Computed values

ZnMnF₄ (P2₁/c) by r2SCAN+U -> gap slope with pressure -9.6 meV/GPa, calculated gap slope with log volume 0.97 eV, calculated least direct gap slope with log volume 0.72 eV, log moment slope with log volume 0.04, hydrostatic bulk modulus 100 GPa
TlTaS₃ (Pnma) by DFT (r2SCAN) -> gap slope with pressure -138 meV/GPa, calculated gap slope with log volume 4.40 eV, calculated least direct gap slope with log volume 4.28 eV, hydrostatic bulk modulus 31.9 GPa
CaLa3Ti4O12 (Pm) by r2SCAN+U -> gap slope with pressure 0.5 meV/GPa, calculated gap slope with log volume -0.09 eV, calculated least direct gap slope with log volume -0.24 eV, log moment slope with log volume 0.55, hydrostatic bulk modulus 177 GPa
BaVO3 (Cm) by r2SCAN+U -> gap slope with pressure -40.3 meV/GPa, calculated gap slope with log volume 4.66 eV, log moment slope with log volume 0.28, hydrostatic bulk modulus 116 GPa
AgCrTe₂ (R3m) by r2SCAN+rVV10 -> gap slope with pressure -30.7 meV/GPa, calculated gap slope with log volume 1.78 eV, calculated least direct gap slope with log volume -2.54 eV, log moment slope with log volume 0.72, hydrostatic bulk modulus 57.9 GPa
AgFe(CO₃)₂ (R3̄) by r2SCAN+U -> gap slope with pressure -45.6 meV/GPa, calculated gap slope with log volume 3.48 eV, calculated least direct gap slope with log volume 3.60 eV, log moment slope with log volume 0.05, hydrostatic bulk modulus 76.3 GPa
YInSeS (R3m) by r2SCAN+rVV10 -> gap slope with pressure -179 meV/GPa, calculated gap slope with log volume 6.30 eV, calculated least direct gap slope with log volume 5.04 eV, hydrostatic bulk modulus 35.1 GPa
C₁₂H₈Eu₂N₄O₁₄ (C2/c) by r2SCAN+rVV10 -> gap slope with pressure 26.5 meV/GPa, calculated gap slope with log volume -0.68 eV, calculated least direct gap slope with log volume -0.65 eV, log moment slope with log volume 0.05, hydrostatic bulk modulus 25.5 GPa
MgGaRhO₄ (P4₁22) by DFT (r2SCAN) -> gap slope with pressure 12.0 meV/GPa, calculated gap slope with log volume -2.40 eV, calculated least direct gap slope with log volume -2.40 eV, hydrostatic bulk modulus 201 GPa
GaPSe₄ (C2/c) by r2SCAN+rVV10 -> gap slope with pressure -211 meV/GPa, calculated gap slope with log volume 2.61 eV, calculated least direct gap slope with log volume 1.31 eV, hydrostatic bulk modulus 12.3 GPa
C₇H₉Br₄NTi (Aea2) by r2SCAN+rVV10 -> gap slope with pressure -35.7 meV/GPa, calculated gap slope with log volume 0.37 eV, calculated least direct gap slope with log volume 0.30 eV, hydrostatic bulk modulus 10.3 GPa
BaSr₂CaSb₂O (I4mm) by r2SCAN+rVV10 -> gap slope with pressure -52.7 meV/GPa, calculated gap slope with log volume 2.02 eV, calculated least direct gap slope with log volume 2.02 eV, hydrostatic bulk modulus 38.3 GPa
C₆H₈Be₂F₆N₄ (C2/c) by r2SCAN+rVV10 -> gap slope with pressure -10.6 meV/GPa, calculated gap slope with log volume 0.27 eV, calculated least direct gap slope with log volume 0.44 eV, hydrostatic bulk modulus 25.6 GPa
Ba5Y8Co4O21 (I4/m) by r2SCAN+U -> gap slope with pressure -24.9 meV/GPa, calculated gap slope with log volume 3.25 eV, calculated least direct gap slope with log volume 2.66 eV, log moment slope with log volume 0.00, hydrostatic bulk modulus 131 GPa
Zn₄MnSe₅ (R3m) by DFT (r2SCAN) -> gap slope with pressure 61.3 meV/GPa, calculated gap slope with log volume -3.82 eV, calculated least direct gap slope with log volume -3.82 eV, log moment slope with log volume 0.16, hydrostatic bulk modulus 62.3 GPa
Zn₂InGaO₅ (P6₃/mmc) by DFT (r2SCAN) -> gap slope with pressure 19.5 meV/GPa, calculated gap slope with log volume -3.37 eV, calculated least direct gap slope with log volume -3.37 eV, hydrostatic bulk modulus 173 GPa
CaAgAsO₄ (Cmcm) by DFT (r2SCAN) -> gap slope with pressure 3.6 meV/GPa, calculated gap slope with log volume -0.34 eV, calculated least direct gap slope with log volume -1.19 eV, hydrostatic bulk modulus 95.4 GPa
TaI₂Cl₂ (Immm) by r2SCAN+rVV10 -> gap slope with pressure -50.6 meV/GPa, calculated gap slope with log volume 0.84 eV, calculated least direct gap slope with log volume 0.80 eV, hydrostatic bulk modulus 16.5 GPa
La₂MgVO₆ (P2₁/c) by r2SCAN+U -> gap slope with pressure -10.8 meV/GPa, calculated gap slope with log volume 1.67 eV, calculated least direct gap slope with log volume 1.69 eV, log moment slope with log volume 0.41, hydrostatic bulk modulus 155 GPa
Cs₂PdSb₂ (Cmcm) by r2SCAN+rVV10 -> gap slope with pressure -82.4 meV/GPa, calculated gap slope with log volume 1.51 eV, calculated least direct gap slope with log volume 1.80 eV, hydrostatic bulk modulus 18.4 GPa
SrCaGe (Pnma) by DFT (r2SCAN) -> gap slope with pressure -22.8 meV/GPa, calculated gap slope with log volume 0.82 eV, calculated least direct gap slope with log volume 0.82 eV, hydrostatic bulk modulus 36.0 GPa
La₂MoN₄ (P2₁/c) by DFT (r2SCAN) -> gap slope with pressure -1.6 meV/GPa, calculated gap slope with log volume 0.20 eV, calculated least direct gap slope with log volume 0.20 eV, hydrostatic bulk modulus 122 GPa
Li₂CN₂ (lithium carbodiimide) (I4/mmm) by DFT (r2SCAN) -> gap slope with pressure 30.2 meV/GPa, calculated gap slope with log volume -1.46 eV, calculated least direct gap slope with log volume -1.46 eV, hydrostatic bulk modulus 48.3 GPa
cubic scandium trifluoride by DFT (r2SCAN) -> gap slope with pressure 57.1 meV/GPa, calculated gap slope with log volume -5.63 eV, calculated least direct gap slope with log volume -5.83 eV, hydrostatic bulk modulus 98.5 GPa; vs experiment: bulk modulus = 60 GPa (powder, high-pressure diffraction in silicone oil)
Cu₂ZrSeS₂ (C2/m) by DFT (r2SCAN) -> gap slope with pressure -38.8 meV/GPa, calculated gap slope with log volume 2.20 eV, calculated least direct gap slope with log volume 1.26 eV, hydrostatic bulk modulus 56.7 GPa
Rh₂S₃ (rhodium sesquisulfide) (Pbcn) by DFT (r2SCAN) -> gap slope with pressure 9.2 meV/GPa, calculated gap slope with log volume -1.48 eV, calculated least direct gap slope with log volume -1.48 eV, hydrostatic bulk modulus 161 GPa
Ag₂HgSiS₄ (I4̄2m) by DFT (r2SCAN) -> gap slope with pressure 43.9 meV/GPa, calculated gap slope with log volume -2.77 eV, calculated least direct gap slope with log volume -2.40 eV, hydrostatic bulk modulus 63.0 GPa
NaSm(SeO₃)(SeO₄) (P2₁/c) by DFT (r2SCAN) (remark: 4f levels left out) -> gap slope with pressure 63.0 meV/GPa, calculated gap slope with log volume -3.05 eV, calculated least direct gap slope with log volume -3.05 eV, hydrostatic bulk modulus 48.4 GPa
Ag(AsF₆)F (Imma) by DFT (r2SCAN) -> gap slope with pressure 12.2 meV/GPa, calculated gap slope with log volume -0.10 eV, calculated least direct gap slope with log volume -0.26 eV, log moment slope with log volume -0.28, hydrostatic bulk modulus 7.8 GPa
AgCoScF₆ (P3̄1c) by r2SCAN+U -> gap slope with pressure -47.9 meV/GPa, calculated gap slope with log volume 2.05 eV, calculated least direct gap slope with log volume 2.05 eV, log moment slope with log volume 0.00, hydrostatic bulk modulus 42.8 GPa
Nb₄Ni₅Sn₅ (I4̄) by DFT (r2SCAN) -> gap slope with pressure 0.7 meV/GPa, calculated gap slope with log volume -0.09 eV, calculated least direct gap slope with log volume -0.37 eV, hydrostatic bulk modulus 138 GPa
CuMn₂Fe₃(PO₄)₆ (P1) by r2SCAN+U -> gap slope with pressure 31.5 meV/GPa, calculated gap slope with log volume -3.39 eV, calculated least direct gap slope with log volume -3.66 eV, log moment slope with log volume 0.17, hydrostatic bulk modulus 108 GPa